Relaxed structures from a DFT study of interstitial Cu in MoO3 (Pnma)

They can include metastable forms and reference structures, such as a clean host or a free molecule. Learned potentials proposed many of the starting structures, and made any amorphous part.

A periodic cell (CuMo32O96, charge +1), relaxed in r2SCAN+rVV10 with forces of up to 0.29 eV/Å left:
129
Lattice="0 7.3568 -7.8071 0 -7.3568 -7.8071 -13.7642 0 0" pbc="T T T"
Mo -5.46 0.936 -13.959
O -1.19 -0.934 -13.752
O -3.803 0.928 -13.842
O -7.847 0.927 -13.671
O -6.009 -0.909 -13.636
O -12.536 0.916 -13.591
O -10.049 -0.913 -13.547
Mo -8.396 -0.902 -13.377
Mo -1.426 -0.924 -12.03
Mo -1.444 2.755 -12.034
O -3.087 -0.96 -11.884
O -3.103 2.751 -11.87
O -5.689 0.953 -11.837
O -5.734 -2.861 -11.75
O -0.851 -2.757 -11.721
O -12.822 -0.915 -11.72
O -8.171 -0.924 -11.652
O -0.915 0.914 -11.73
O -12.847 2.756 -11.731
O -8.126 2.773 -11.658
O -10.62 -2.742 -11.579
O -10.643 0.928 -11.581
Mo -12.277 -2.74 -11.414
Mo -12.3 0.926 -11.418
Mo -5.475 0.928 -10.105
Mo -5.473 4.59 -10.111
Mo -5.486 -2.743 -9.962
O -3.824 -2.711 -9.854
O -1.223 -0.925 -9.852
O -3.822 0.908 -9.922
O -1.21 2.758 -9.871
O -3.819 4.609 -9.945
O -1.137 -4.601 -9.835
O -7.856 -2.754 -9.751
O -6.025 -0.905 -9.832
O -7.839 0.928 -9.798
O -5.99 2.764 -9.77
O -7.838 4.601 -9.785
O -12.51 -2.757 -9.693
O -12.532 0.925 -9.695
O -12.528 4.589 -9.695
O -10.045 -4.601 -9.645
O -6.011 -4.593 -9.644
O -10.043 -0.906 -9.62
O -10.038 2.761 -9.648
Mo -8.393 -4.595 -9.464
Mo -8.388 -0.908 -9.473
Mo -8.385 2.763 -9.483
Mo -1.42 -4.596 -8.123
Mo -1.427 -0.917 -8.124
Mo -1.415 2.76 -8.146
Mo -1.426 6.433 -8.124
O -3.085 -4.585 -8.002
O -3.072 2.773 -7.957
O -5.716 4.666 -7.962
O -5.738 -6.493 -7.877
O -5.715 -2.681 -7.878
O -3.083 -0.905 -7.933
O -5.734 0.869 -7.949
O -3.082 6.398 -7.936
O -0.906 -6.443 -7.813
O -12.835 -4.6 -7.811
O -0.897 -2.753 -7.815
O -12.833 -0.92 -7.821
O -0.893 0.924 -7.827
O -12.833 2.757 -7.82
O -8.159 2.759 -7.755
O -0.882 4.593 -7.828
O -12.833 6.436 -7.822
O -8.136 6.444 -7.751
O -10.645 -6.428 -7.663
O -8.179 -4.602 -7.735
O -10.647 -2.765 -7.675
O -8.138 -0.895 -7.747
O -10.639 0.926 -7.691
O -10.641 4.596 -7.69
Mo -12.303 -6.438 -7.507
Mo -12.304 -2.76 -7.508
Mo -12.296 0.919 -7.516
Mo -12.298 4.597 -7.514
Mo -5.537 0.887 -6.233
Mo -5.559 4.656 -6.244
Mo -5.455 -2.752 -6.144
O -1.22 -4.599 -5.952
O -3.8 -2.758 -6.014
O -3.879 0.973 -6.041
O -6.066 2.768 -5.961
O -1.159 2.756 -5.951
O -3.905 4.543 -5.998
O -5.987 -4.588 -5.911
O -7.845 -2.751 -5.882
O -1.186 -0.911 -5.944
O -7.833 0.919 -5.863
O -7.829 4.612 -5.886
O -12.529 -2.758 -5.784
O -5.996 -0.91 -5.816
O -12.504 0.918 -5.789
O -12.508 4.597 -5.787
O -10.047 -4.592 -5.704
O -10.053 -0.926 -5.742
O -10.035 2.769 -5.727
Mo -8.391 -4.59 -5.573
Mo -8.4 -0.926 -5.573
Mo -8.38 2.764 -5.57
Mo -1.419 -0.922 -4.223
Mo -1.259 2.747 -4.229
Cu -4.744 2.852 -4.181
O -3.08 -0.858 -4.073
O -5.702 -2.785 -4.034
O -2.944 2.683 -3.986
O -0.918 -2.757 -3.921
O -12.808 -0.933 -3.912
O -0.814 0.903 -3.915
O -5.662 1.079 -3.946
O -12.817 2.756 -3.915
O -10.635 -2.773 -3.768
O -8.174 -0.918 -3.847
O -10.613 0.909 -3.782
O -8.137 2.776 -3.846
Mo -12.292 -2.772 -3.61
Mo -12.27 0.895 -3.607
Mo -5.482 0.909 -2.166
O -6.019 -0.923 -2.04
O -1.216 -0.918 -2.044
O -7.845 0.925 -1.97
O -3.826 0.877 -2.007
O -12.496 0.915 -1.885
O -10.041 -0.917 -1.815
Mo -8.385 -0.918 -1.669

A periodic cell (CuMo32O96, charge +1), relaxed in r2SCAN+rVV10 with forces of up to 0.34 eV/Å left:
129
Lattice="0 7.3568 -7.8071 0 -7.3568 -7.8071 -13.7642 0 0" pbc="T T T"
Mo -5.449 0.912 -13.963
O -3.791 0.881 -13.812
O -5.987 -0.93 -13.66
O -1.209 -0.937 -13.746
O -7.811 0.916 -13.657
O -12.512 0.923 -13.585
O -9.999 -0.925 -13.527
Mo -8.343 -0.925 -13.356
Mo -1.427 -0.923 -12.02
Mo -1.438 2.758 -11.998
O -3.099 2.761 -11.905
O -5.7 -2.775 -11.782
O -3.082 -0.97 -11.846
O -5.675 0.908 -11.793
O -0.859 -2.774 -11.731
O -12.824 -0.923 -11.732
O -0.924 0.909 -11.707
O -12.823 2.754 -11.704
O -10.626 -2.751 -11.575
O -8.127 -0.93 -11.628
O -10.629 0.912 -11.566
O -8.105 2.758 -11.626
Mo -12.28 -2.744 -11.405
Mo -12.285 0.918 -11.415
Mo -5.557 -2.744 -10.06
Mo -5.436 0.924 -10.072
Mo -5.437 4.582 -10.069
Cu -3.427 -4.586 -10.009
O -3.778 0.916 -9.924
O -1.217 2.761 -9.887
O -3.779 4.591 -9.916
O -6.127 -4.604 -9.765
O -1.213 -4.588 -9.771
O -3.845 -2.718 -9.844
O -1.19 -0.963 -9.842
O -6.004 -0.919 -9.767
O -7.818 0.92 -9.77
O -5.961 2.753 -9.762
O -7.821 4.588 -9.763
O -7.814 -2.75 -9.749
O -12.505 -2.75 -9.68
O -12.524 0.896 -9.692
O -12.527 4.612 -9.692
O -10.02 -4.602 -9.639
O -10.025 -0.912 -9.606
O -10.014 2.749 -9.618
Mo -8.369 -0.903 -9.452
Mo -8.358 2.753 -9.458
Mo -8.363 -4.605 -9.446
Mo -1.419 2.755 -8.155
Mo -1.42 -0.919 -8.116
Mo -1.419 6.431 -8.118
Mo -1.353 -4.601 -8.014
O -3.076 -0.907 -7.957
O -3.071 2.755 -7.952
O -3.076 6.429 -7.965
O -5.696 -6.432 -7.879
O -5.698 -2.775 -7.879
O -5.666 0.903 -7.909
O -12.819 2.755 -7.857
O -5.675 4.604 -7.911
O -0.869 -6.447 -7.779
O -12.826 -4.599 -7.809
O -3.036 -4.605 -7.817
O -0.874 -2.752 -7.765
O -12.81 -0.92 -7.804
O -0.894 0.92 -7.847
O -0.896 4.592 -7.845
O -12.809 6.43 -7.802
O -10.619 -6.434 -7.661
O -8.155 -4.607 -7.723
O -10.619 -2.768 -7.663
O -8.124 -0.912 -7.731
O -10.624 0.926 -7.672
O -8.118 2.75 -7.735
O -10.625 4.586 -7.675
O -8.125 6.428 -7.734
Mo -12.275 -6.449 -7.502
Mo -12.274 -2.752 -7.5
Mo -12.28 0.924 -7.515
Mo -12.28 4.587 -7.515
Mo -5.45 -2.76 -6.156
Mo -5.459 0.912 -6.183
Mo -5.462 4.594 -6.185
O -3.791 -2.726 -6.004
O -3.804 0.909 -5.995
O -1.085 2.758 -6.021
O -3.806 4.595 -6.005
O -1.127 -4.606 -5.914
O -7.812 -2.764 -5.857
O -5.989 -0.918 -5.852
O -1.208 -0.893 -5.934
O -7.809 0.916 -5.854
O -5.975 2.754 -5.872
O -7.807 4.592 -5.861
O -5.96 -4.602 -5.845
O -12.508 -2.764 -5.775
O -12.515 0.941 -5.791
O -12.512 4.567 -5.79
O -10.003 -4.602 -5.691
O -10.001 -0.925 -5.72
O -10.009 2.757 -5.722
Mo -8.353 2.754 -5.554
Mo -8.345 -4.603 -5.542
Mo -8.345 -0.926 -5.548
Mo -1.28 2.758 -4.313
Mo -1.424 -0.917 -4.209
O -2.979 2.75 -4.14
O -5.673 -2.758 -3.984
O -3.079 -0.878 -4.03
O -5.699 0.927 -3.978
O -0.918 -2.752 -3.909
O -12.821 -0.921 -3.918
O -0.852 0.936 -3.916
O -12.84 2.758 -3.892
O -10.628 -2.761 -3.755
O -8.127 -0.925 -3.82
O -10.627 0.908 -3.773
O -8.139 2.758 -3.829
Mo -12.284 -2.766 -3.607
Mo -12.282 0.899 -3.598
Mo -5.553 0.894 -2.257
O -5.999 -0.927 -1.962
O -1.185 -0.886 -2.035
O -7.815 0.901 -1.951
O -3.839 0.895 -2.048
O -12.502 0.91 -1.872
O -10.028 -0.93 -1.801
Mo -8.371 -0.945 -1.647

A periodic cell (CuMo64O192, charge +3), relaxed in r2SCAN+rVV10:
257
Lattice="0 0 -15.6142 13.7642 0 -7.8071 0 -14.7136 -7.8071" pbc="T T T"
Mo 12.301 -11.954 -27.632
O 8.176 -13.795 -27.389
O 10.646 -11.954 -27.446
O 12.844 -13.795 -27.332
O 12.845 -10.114 -27.332
Mo 8.432 -13.841 -25.672
Mo 8.431 -10.068 -25.672
O 10.086 -13.818 -25.518
O 12.548 -11.954 -25.46
O 10.085 -10.091 -25.517
O 12.556 -8.277 -25.461
O 6.083 -13.799 -25.401
O 7.832 -11.954 -25.385
Mo 12.329 -11.954 -23.735
Mo 12.333 -8.28 -23.736
Mo 12.32 -4.621 -23.732
O 10.67 -11.954 -23.567
O 10.675 -8.262 -23.569
O 10.663 -4.612 -23.574
O 8.186 -13.778 -23.504
O 8.186 -10.13 -23.504
O 8.139 -6.416 -23.502
O 12.869 -13.792 -23.426
O 2.955 -13.668 -23.355
O 5.752 -11.955 -23.447
O 12.869 -10.117 -23.426
O 12.877 -6.445 -23.425
O 12.844 -2.773 -23.424
Cu 3.842 -11.966 -23.343
Mo 1.244 -13.828 -23.111
Mo 8.408 -13.842 -21.777
Mo 8.407 -10.067 -21.777
Mo 8.374 -6.4 -21.777
Mo 8.347 -2.744 -21.777
O 10.06 -13.81 -21.608
O 3.974 -11.963 -21.55
O 12.54 -11.954 -21.56
O 10.059 -10.098 -21.607
O 12.552 -8.273 -21.557
O 10.027 -6.396 -21.619
O 12.56 -4.604 -21.558
O 10.002 -2.761 -21.619
O 12.527 -0.925 -21.563
O 6.089 -13.781 -21.463
O 7.789 -11.954 -21.477
O 6.086 -10.13 -21.463
O 7.86 -8.265 -21.482
O 5.974 -6.444 -21.478
O 7.805 -4.585 -21.469
O 1.144 -13.794 -21.395
O 1.145 -10.114 -21.397
O 3.832 -8.344 -21.376
Mo 5.482 -8.265 -21.174
Mo 5.727 -11.955 -21.124
Mo 12.307 -11.954 -19.84
Mo 12.321 -8.271 -19.835
Mo 12.337 -4.6 -19.832
Mo 12.32 -0.928 -19.831
O 10.648 -11.955 -19.677
O 10.662 -8.254 -19.675
O 10.68 -4.599 -19.669
O 10.664 -0.94 -19.656
O 8.155 -13.78 -19.61
O 8.154 -10.129 -19.61
O 8.119 -6.443 -19.606
O 8.127 -2.763 -19.594
O 12.833 -13.796 -19.524
O 0.869 -11.955 -19.517
O 12.833 -10.113 -19.524
O 0.918 -8.286 -19.516
O 12.87 -6.436 -19.518
O 12.872 -2.757 -19.527
O 3.072 -13.732 -19.432
O 5.621 -11.955 -19.431
O 3.073 -10.18 -19.438
O 5.681 -8.303 -19.449
O 3.115 -6.463 -19.396
O 5.67 -4.602 -19.438
Mo 1.422 -13.785 -19.191
Mo 1.422 -10.124 -19.192
Mo 1.459 -6.444 -19.209
Mo 8.365 -13.794 -17.876
Mo 8.364 -10.115 -17.876
Mo 8.349 -6.447 -17.879
Mo 8.378 -2.792 -17.872
O 10.017 -13.8 -17.701
O 10.017 -10.108 -17.701
O 10.002 -6.434 -17.718
O 10.033 -2.803 -17.724
O 12.556 -0.918 -17.654
O 5.995 -13.769 -17.563
O 7.806 -11.954 -17.581
O 12.487 -11.955 -17.64
O 5.995 -10.14 -17.563
O 7.809 -8.291 -17.573
O 12.512 -8.263 -17.639
O 5.968 -6.457 -17.565
O 7.808 -4.614 -17.566
O 12.554 -4.588 -17.648
O 5.983 -2.762 -17.556
O 7.878 -0.935 -17.557
O 1.254 -13.783 -17.467
O 1.256 -10.125 -17.468
O 1.253 -6.447 -17.484
O 1.225 -2.75 -17.475
O 3.826 -11.954 -17.417
O 3.798 -8.311 -17.439
O 3.791 -4.609 -17.421
O 3.834 -0.888 -17.4
Mo 5.45 -8.29 -17.253
Mo 5.445 -4.62 -17.257
Mo 5.491 -0.946 -17.265
Mo 5.475 -11.955 -17.223
Mo 12.261 -11.954 -15.923
Mo 12.271 -8.229 -15.921
Mo 12.321 -4.575 -15.925
Mo 12.333 -0.915 -15.929
O 10.605 -11.955 -15.754
O 10.615 -8.238 -15.764
O 10.664 -4.585 -15.767
O 10.675 -0.934 -15.762
O 8.121 -13.776 -15.693
O 8.122 -10.132 -15.693
O 8.115 -6.454 -15.695
O 8.14 -2.779 -15.695
O 12.829 -13.809 -15.62
O 0.921 -11.954 -15.598
O 12.831 -10.101 -15.62
O 0.932 -8.287 -15.608
O 12.846 -6.423 -15.617
O 0.941 -4.609 -15.613
O 12.877 -2.75 -15.618
O 0.886 -0.923 -15.619
O 3.12 -13.775 -15.452
O 5.678 -11.955 -15.481
O 3.12 -10.133 -15.453
O 5.661 -8.311 -15.524
O 3.129 -6.463 -15.467
O 5.672 -4.607 -15.533
O 3.112 -2.751 -15.472
O 5.738 -0.871 -15.542
Mo 1.46 -13.786 -15.288
Mo 1.46 -10.122 -15.289
Mo 1.471 -6.458 -15.302
Mo 1.454 -2.794 -15.314
Mo 8.364 -13.79 -13.969
Mo 8.364 -10.12 -13.969
Mo 8.348 -6.452 -13.97
Mo 8.375 -2.796 -13.97
O 10.02 -13.803 -13.817
O 12.493 -11.955 -13.75
O 10.02 -10.107 -13.817
O 12.528 -8.272 -13.755
O 10.002 -6.436 -13.811
O 12.561 -4.592 -13.751
O 10.028 -2.8 -13.812
O 7.807 -8.291 -13.657
O 5.965 -6.445 -13.66
O 7.806 -4.611 -13.662
O 5.975 -2.752 -13.671
O 7.862 -0.931 -13.674
O 12.552 -0.923 -13.75
O 1.238 -13.791 -13.564
O 5.974 -13.768 -13.634
O 7.818 -11.955 -13.641
O 1.238 -10.117 -13.565
O 5.974 -10.141 -13.634
O 1.248 -6.442 -13.579
O 1.226 -2.751 -13.593
O 3.834 -0.851 -13.565
O 3.783 -11.954 -13.524
Mo 5.437 -11.954 -13.455
O 3.789 -8.289 -13.489
O 3.787 -4.599 -13.518
Mo 5.442 -4.601 -13.355
Mo 5.484 -0.931 -13.365
Mo 5.445 -8.268 -13.349
Mo 12.321 -8.267 -12.023
Mo 12.337 -4.595 -12.025
Mo 12.32 -0.925 -12.028
O 10.68 -4.597 -11.862
O 10.662 -0.942 -11.869
O 8.175 -10.114 -11.775
O 10.665 -8.255 -11.849
O 8.127 -6.432 -11.787
O 8.119 -2.752 -11.799
O 0.874 -11.954 -11.717
O 0.921 -8.278 -11.706
O 12.873 -6.438 -11.72
O 0.938 -4.596 -11.706
O 12.87 -2.76 -11.711
O 0.917 -0.909 -11.709
O 5.647 -11.954 -11.614
O 5.697 -8.293 -11.625
O 3.115 -6.448 -11.55
O 5.671 -4.593 -11.631
O 3.114 -2.733 -11.588
O 5.683 -0.893 -11.64
O 3.09 -13.731 -11.502
O 3.09 -10.177 -11.505
Mo 1.423 -13.787 -11.398
Mo 1.423 -10.122 -11.399
Mo 1.456 -6.438 -11.396
Mo 1.458 -2.751 -11.401
Mo 8.377 -6.403 -10.065
Mo 8.349 -2.748 -10.071
O 10.032 -6.394 -9.916
O 10.002 -2.762 -9.911
O 6.082 -10.111 -9.786
O 7.876 -8.26 -9.75
O 5.981 -6.433 -9.75
O 7.807 -4.582 -9.759
O 12.554 -4.608 -9.841
O 5.969 -2.738 -9.757
O 7.81 -0.904 -9.765
O 12.511 -0.933 -9.832
O 1.133 -13.783 -9.686
Mo 5.705 -11.955 -9.722
O 1.136 -10.125 -9.686
O 1.225 -6.444 -9.669
O 1.253 -2.747 -9.676
O 3.833 -8.308 -9.595
O 3.79 -4.582 -9.614
O 3.799 -0.885 -9.629
O 3.913 -11.959 -9.546
Mo 5.489 -8.249 -9.46
Mo 5.444 -4.575 -9.45
Mo 5.451 -0.905 -9.444
Mo 12.269 -0.967 -8.114
O 10.612 -0.958 -7.959
O 8.114 -2.741 -7.888
O 0.792 -11.955 -7.796
O 0.89 -8.274 -7.812
O 0.943 -4.586 -7.806
O 0.932 -0.908 -7.8
O 2.958 -10.255 -7.74
O 5.737 -8.324 -7.736
O 3.113 -6.442 -7.668
O 5.671 -4.589 -7.726
O 3.13 -2.731 -7.658
O 5.661 -0.884 -7.716
Mo 1.249 -10.083 -7.498
Mo 1.455 -6.401 -7.508
Mo 1.471 -2.736 -7.494
O 5.964 -2.75 -5.852
O 1.228 -6.444 -5.787
O 1.248 -2.752 -5.771
O 7.807 -0.905 -5.849
O 3.787 -4.596 -5.711
O 3.789 -0.904 -5.68
Mo 5.441 -4.594 -5.548
Mo 5.445 -0.927 -5.54
O 0.939 -4.6 -3.898
O 0.921 -0.917 -3.898
O 5.697 -0.904 -3.817
O 3.116 -2.746 -3.742
Mo 1.457 -2.757 -3.588

A periodic cell (CuMo32O96, charge +3), relaxed in HSE06 with forces of up to 0.13 eV/Å left:
129
Lattice="0 7.3568 -7.8071 0 -7.3568 -7.8071 -13.7642 0 0" pbc="T T T"
O -3.976 1.062 -13.852
O -1.137 -0.888 -13.734
O -7.819 0.908 -13.654
O -6.056 -0.942 -13.596
O -12.468 0.933 -13.592
Mo -5.715 0.904 -13.621
O -10.043 -0.936 -13.53
Mo -8.411 -0.966 -13.353
Mo -1.365 -0.904 -12.034
Mo -1.353 2.768 -12.03
O -3.014 -0.874 -11.87
O -3.005 2.737 -11.904
O -5.705 -2.804 -11.776
O -5.694 0.929 -11.797
O -0.87 -2.752 -11.73
O -12.828 -0.913 -11.697
O -0.843 0.928 -11.701
O -12.818 2.774 -11.681
O -8.161 2.751 -11.653
O -10.673 -2.748 -11.576
O -8.185 -0.925 -11.648
O -10.673 0.918 -11.561
Mo -12.312 -2.747 -11.383
Mo -12.313 0.928 -11.374
Mo -5.523 -2.789 -10.07
Mo -5.5 4.585 -10.077
O -3.895 -2.884 -9.852
Mo -5.467 0.905 -9.921
O -3.833 0.916 -9.9
O -3.87 4.648 -9.881
O -1.101 -4.581 -9.835
O -7.867 -2.736 -9.754
O -5.966 -0.903 -9.81
O -1.175 -0.923 -9.829
O -7.813 0.915 -9.775
O -5.972 2.721 -9.773
O -1.203 2.786 -9.834
O -7.833 4.574 -9.757
O -6.135 -4.608 -9.742
O -12.5 -2.743 -9.67
O -12.518 0.926 -9.668
O -12.513 4.621 -9.669
O -10.024 -4.598 -9.647
O -10.029 -0.876 -9.589
O -10.01 2.739 -9.611
Mo -8.393 -4.55 -9.441
Mo -8.395 -0.895 -9.443
Mo -8.377 2.733 -9.447
Mo -1.135 -4.552 -8.142
Mo -1.391 -0.88 -8.128
Mo -1.411 2.775 -8.132
Mo -1.261 6.452 -8.131
O -3.035 -0.918 -7.969
O -3.055 2.759 -7.958
O -5.764 -2.749 -7.885
O -5.688 0.89 -7.934
O -5.732 4.62 -7.885
O -2.923 6.676 -7.9
O -0.719 -6.42 -7.839
Cu -3.961 -6.202 -7.85
O -2.82 -4.768 -7.841
O -12.807 -4.574 -7.8
O -0.832 -2.748 -7.818
O -12.816 -0.897 -7.793
O -0.896 0.935 -7.831
O -12.853 2.773 -7.812
O -0.898 4.625 -7.817
O -12.817 6.43 -7.788
O -5.731 -6.573 -7.748
O -10.623 -6.444 -7.682
O -8.201 -4.596 -7.733
O -10.615 -2.718 -7.661
O -8.138 -0.897 -7.739
O -10.665 0.958 -7.651
O -8.14 2.733 -7.741
O -10.646 4.563 -7.652
O -8.153 6.419 -7.733
Mo -12.264 -6.448 -7.484
Mo -12.256 -2.7 -7.488
Mo -12.305 0.946 -7.489
Mo -12.287 4.576 -7.485
Mo -5.54 -2.748 -6.177
Mo -5.507 0.911 -6.193
Mo -5.512 4.577 -6.176
O -3.904 -2.809 -6.024
O -1.211 -0.917 -5.954
O -3.88 0.907 -5.986
O -1.2 2.775 -5.966
O -3.878 4.631 -6.011
O -6.111 -4.6 -5.88
O -1.07 -4.587 -5.912
O -5.994 2.733 -5.888
O -12.481 -2.74 -5.789
O -7.872 -2.74 -5.843
O -6.007 -0.906 -5.847
O -12.529 0.947 -5.786
O -7.791 0.917 -5.843
O -12.512 4.592 -5.783
O -7.854 4.576 -5.848
O -10.046 -4.592 -5.705
O -10.011 -0.874 -5.714
O -10.004 2.73 -5.7
Mo -8.411 -4.562 -5.548
Mo -8.38 -0.9 -5.534
Mo -8.372 2.74 -5.535
Mo -1.353 2.767 -4.257
Mo -1.362 -0.906 -4.242
O -5.706 -2.791 -3.975
O -2.998 -0.864 -3.992
O -5.651 0.94 -3.975
O -2.988 2.723 -4.011
O -0.864 -2.737 -3.91
O -12.837 -0.909 -3.902
O -0.84 0.932 -3.929
O -12.837 2.773 -3.888
O -10.671 -2.741 -3.756
O -8.16 -0.901 -3.82
O -10.671 0.919 -3.784
O -8.142 2.733 -3.825
Mo -12.312 -2.747 -3.57
Mo -12.31 0.927 -3.585
Mo -5.752 0.91 -2.297
O -6.056 -0.916 -2.005
O -1.129 -0.899 -2.021
O -12.485 0.925 -1.874
O -7.777 0.91 -1.921
O -10.013 -0.941 -1.801
O -4.057 1.079 -1.83
Mo -8.381 -0.975 -1.633

A periodic cell (CuMo32O96, charge +2, net moment 1 μB), relaxed in HSE06 with forces of up to 0.34 eV/Å left:
129
Lattice="0 7.3568 -7.8071 0 -7.3568 -7.8071 -13.7642 0 0" pbc="T T T"
Mo -5.407 0.885 -13.988
O -3.772 0.922 -13.796
O -5.929 -0.928 -13.677
O -1.26 -0.913 -13.748
O -12.645 0.918 -13.587
O -7.686 0.936 -13.634
O -9.889 -0.857 -13.541
Mo -8.255 -0.922 -13.345
Mo -1.457 -0.919 -12.037
Mo -1.459 2.759 -12.027
O -3.096 -0.914 -11.851
O -5.603 -2.741 -11.789
O -5.628 0.934 -11.785
O -3.096 2.759 -11.833
O -0.943 -2.755 -11.727
O -12.903 -0.91 -11.696
O -0.934 0.919 -11.716
O -12.924 2.759 -11.687
O -8.058 -0.903 -11.639
O -10.771 0.958 -11.597
O -8.081 2.759 -11.575
O -10.757 -2.765 -11.547
Mo -12.402 -2.758 -11.389
Mo -12.405 0.922 -11.361
Mo -5.382 -2.73 -10.085
Mo -5.413 0.93 -10.075
Mo -5.414 4.588 -10.075
O -3.746 -2.748 -9.905
O -3.777 0.943 -9.899
O -3.778 4.575 -9.899
O -5.932 -4.598 -9.804
O -1.282 -4.597 -9.83
O -7.701 -2.754 -9.797
O -5.921 -0.908 -9.764
O -1.27 -0.91 -9.827
O -5.969 2.759 -9.761
O -1.244 2.76 -9.827
O -12.646 -2.764 -9.689
O -12.572 0.915 -9.652
O -7.759 0.928 -9.72
O -12.572 4.603 -9.652
O -7.759 4.59 -9.719
O -9.833 -4.596 -9.65
Mo -8.119 -4.598 -9.6
O -9.886 -0.939 -9.613
O -9.892 2.758 -9.575
Mo -8.249 -0.91 -9.441
Mo -8.258 2.759 -9.378
Mo -1.489 -4.598 -8.13
Mo -1.494 -0.882 -8.126
Mo -1.472 2.759 -8.123
Mo -1.493 6.401 -8.126
O -3.133 -0.897 -7.953
O -3.111 2.759 -7.96
O -3.132 6.416 -7.952
O -5.607 -6.429 -7.889
O -3.127 -4.598 -7.938
O -5.607 -2.767 -7.889
O -5.636 0.934 -7.878
O -5.636 4.584 -7.878
O -0.942 -6.449 -7.819
O -12.999 -4.597 -7.778
O -7.965 -4.598 -7.846
O -0.942 -2.746 -7.818
O -12.925 -0.918 -7.793
O -0.945 0.926 -7.81
O -12.877 2.759 -7.784
O -0.945 4.592 -7.809
O -12.924 6.436 -7.794
O -10.863 -6.345 -7.728
Cu -10.014 -4.595 -7.707
O -10.864 -2.847 -7.728
O -8.04 -0.962 -7.733
O -8.056 2.758 -7.665
O -8.04 6.48 -7.733
O -10.732 0.907 -7.643
O -10.731 4.611 -7.643
Mo -12.54 -6.469 -7.477
Mo -12.542 -2.726 -7.477
Mo -12.373 0.934 -7.48
Mo -12.373 4.584 -7.48
Mo -5.406 -2.724 -6.181
Mo -5.407 0.936 -6.173
Mo -5.407 4.582 -6.173
O -3.772 -2.76 -5.988
O -3.769 0.939 -6.011
O -3.769 4.579 -6.011
O -5.989 -4.598 -5.864
O -1.272 -4.598 -5.932
O -5.929 -0.911 -5.87
O -1.26 -0.924 -5.941
O -1.248 2.759 -5.943
O -9.749 -4.597 -5.84
O -12.646 -2.757 -5.779
O -7.686 -2.775 -5.827
O -12.59 0.908 -5.777
O -7.777 0.921 -5.841
O -5.946 2.759 -5.845
O -12.589 4.61 -5.777
O -7.778 4.597 -5.842
O -9.889 -0.982 -5.733
O -9.921 2.759 -5.695
Mo -8.283 2.759 -5.567
Mo -8.071 -4.598 -5.452
Mo -8.254 -0.916 -5.537
Mo -1.457 -0.919 -4.23
Mo -1.453 2.759 -4.236
O -3.092 2.759 -4.051
O -5.628 -2.773 -3.978
O -3.096 -0.925 -4.044
O -5.603 0.903 -3.982
O -0.933 -2.758 -3.91
O -12.903 -0.928 -3.888
O -0.943 0.917 -3.919
O -12.913 2.759 -3.905
O -10.771 -2.796 -3.79
O -8.057 -0.936 -3.831
O -8.031 2.759 -3.83
O -10.757 0.926 -3.74
Mo -12.405 -2.761 -3.554
Mo -12.402 0.919 -3.582
Mo -5.382 0.891 -2.278
O -3.746 0.91 -2.097
O -5.921 -0.93 -1.958
O -1.27 -0.93 -2.02
O -7.701 0.915 -1.99
O -12.645 0.926 -1.882
O -9.887 -0.901 -1.806
Mo -8.249 -0.929 -1.634
